Simulation summary

Formula	Symmetry	Case	experimental value	Theory	Volume per atom [Å3/atom]
K$_4$InI$_3$Br$_2$	C2/m	+3% uniaxial strain along [010]	-	r2SCAN+D4	41.6
W2IrPt	P4/mmm	-	-	PET-OMAD-S (machine-learned potential)	14.9
Rb2InBiIBr5	P1	-	-	DFT-r2SCAN	41.5
Mg$_4$P$_6$Sb$_{12}$S	I$\bar{4}$3m	-	-	DFT-HSE06	32.2
Cs$_2$RbTlCl$_4$	I4/mmm	+2% uniaxial strain along [001]	-	DFT (LDA)	35.3
KTl$_2$InBr$_4$	P2/m	-1.6% biaxial strain in the (100) plane	-	DFT-r2SCAN	36.5
ZnSiN$_2$	R$\bar{3}$m	-0.5% uniaxial strain along [11-20]	-	rMS-RPBEl	8.7
ordered Sn$_{0.25}$Ge$_{0.5}$Si$_{0.25}$S$_2$	P$\bar{4}$	-	-	DFT-PBEsol	24.1
cubic perovskite CsYbCl$_3$	-	-	-	SG4	30.1
delta-TaNO	-	-4.5% biaxial strain in the (001) plane	unstrained TaNO (P21/c): volume = 10.76 Å³/atom (diffraction)	PET-MAD-S 1.6+D3(BJ) (machine-learned potential)	12.6
ordered Sn$_{0.5}$Ge$_{0.5}$S$_{0.5}$Te$_{0.5}$	Pmn2$_1$	-	-	rVV10	28.2
InGaZnO$_4$	R3m	-	-	vdW-DF-C09	11.9
CuIn$_3$As$_2$Se$_2$	P$\bar{4}$m2	-	-	PET-OMat-S (machine-learned potential)	27.4
orthorhombic BaO₇Te₂Zn	Ama2	-	volume = 14.12 Å³/atom (296 K, diffraction)	SevenNet-l3i5 (machine-learned potential)	14.9
Li$_2$MgGeTe$_4$	I$\bar{4}$	-	-	DFT-PBEsol	30.7
HgTlAlSeTe$_3$	P1	-	-	DFT-HSE06	33.0